When CsRb2KH4 (P4/mmm) (-1.5% biaxial strain in the (001) plane) is calculated with r2SCAN (remark: without LO-TO splitting), the top optical phonon is 680 cm⁻¹.
When Ga2Si2O7 (Fd-3m) is calculated with HSE06 (remark: without LO-TO splitting), the top optical phonon is 963 cm⁻¹.
We ran PBEsol on Ta2NiAl3 (P6_3/mmc) (remark: without LO-TO splitting) and found that its top optical phonon is 553 cm⁻¹.
When B3N2P (I-4m2) (at 3 GPa) is calculated with PBEsol (remark: without LO-TO splitting), the top optical phonon is 1045 cm⁻¹.
When Ir (iridium) (R-3m) is calculated with r2SCAN (remark: without LO-TO splitting), the top optical phonon is 191 cm⁻¹.
We ran r2SCAN on K2PbI4 (C2/m) (on the lattice of Rb2PbI4) (remark: without LO-TO splitting) and found that its top optical phonon is 102 cm⁻¹.
When MgLaCu2Zn2 (P-3m1) is calculated with r2SCAN (remark: without LO-TO splitting), the top optical phonon is 252 cm⁻¹.
We ran r2SCAN on Tl3FBr2 (Immm) (remark: without LO-TO splitting) and found that its top optical phonon is 149 cm⁻¹.
When Hf3Sb (Pm-3n) is calculated with PET-MAD-S 1.6 (machine-learned potential) (remark: without LO-TO splitting), the top optical phonon is 202 cm⁻¹.
When SnSi5 (I-4m2) is calculated with WC (remark: without LO-TO splitting), the top optical phonon is 484 cm⁻¹.
We ran PBEsol on AgCs2GaF6 (P-3m1) (remark: without LO-TO splitting) and found that its top optical phonon is 480 cm⁻¹.
We ran PET-MAD-S 1.6 (machine-learned potential) on BaW2Se6 (C2/m) (remark: without LO-TO splitting) and found that its top optical phonon is 296 cm⁻¹.
When Ca2Au2AsP (P3m1) (+1.8% shear strain between [0001] and [11-20]) is calculated with PET-MAD-S 1.6 (machine-learned potential) (remark: doubtful; without LO-TO splitting), the top optical phonon is 217 cm⁻¹.
We ran r2SCAN on CsPbInCl6 (P312) (remark: without LO-TO splitting) and found that its top optical phonon is 261 cm⁻¹.
When TaNi5 (F-43m) is calculated with PBEsol (remark: without LO-TO splitting), the top optical phonon is 467 cm⁻¹.
We ran SevenNet-0 (machine-learned potential) on Ca2AgCuAs2 (P-6m2) (remark: without LO-TO splitting) and found that its top optical phonon is 205 cm⁻¹.
When CuHgTlTe3 (Cm) is calculated with PET-OMAD-S (machine-learned potential) (remark: without LO-TO splitting), the top optical phonon is 181 cm⁻¹.
We ran SevenNet-0 (machine-learned potential) on NbTiN2 (Pmc2_1) (remark: without LO-TO splitting) and found that its top optical phonon is 584 cm⁻¹.
We ran Tersoff (force field) on SC16 gallium(III) arsenide (Pa-3) (+3% uniaxial strain along [001]) (remark: without LO-TO splitting) and found that its top optical phonon is 385 cm⁻¹. Measurements on unstrained GaAs (F-43m) find a highest zone-centre phonon of 267.5 cm⁻¹ (zone-centre TO phonon).
When SrNiH6 (R-3m) is calculated with AM05 (remark: without LO-TO splitting), the top optical phonon is 1985 cm⁻¹.
When Co7In (Fm-3m) (on the lattice of Rh7In) is calculated with r2SCAN (remark: without LO-TO splitting), the top optical phonon is 232 cm⁻¹.
When Mg2La (Fd-3m) (on the lattice of Mg2Y) is calculated with PBEsol (remark: without LO-TO splitting), the top optical phonon is 337 cm⁻¹.
When SrRhSi3 (I4mm) is calculated with HSE06 (remark: without LO-TO splitting), the top optical phonon is 342 cm⁻¹.
When CaZnSe2 (R-3m) is calculated with LDA (remark: without LO-TO splitting), the top optical phonon is 225 cm⁻¹.